crystal & space group & system & method & remark & result & measured \\
\hline
ordered HgS0.5Se0.5 & P3m1 & (0001) in-plane biaxial strain of +2.4% & DFT (r2SCAN) & - & energy relative to the unstrained cell 8.173 meV/atom; mean in-plane stress, positive in tension 1.992 GPa & - \\
CdI2-type hafnium disulfide & - & - & PBE+D3(BJ) & - & lattice constant a 3.606 Å; lattice constant c 5.768 Å; density 6.204 g/cm³; mean distance to the nearest neighbour 2.541 Å & a = 3.623 Å, density = 6.03 g/cm³ \\
silica & P6_222 & - & rigid-ion Morse (force field) & - & volume 13.8 Å³/atom & volume = 13.23 Å³/atom (diffraction) \\
ordered HgS0.6Se0.4 & R-3m & - & MACE-MPA-0 (machine-learned potential) & without LO-TO splitting & top optical phonon 202 cm-1 & - \\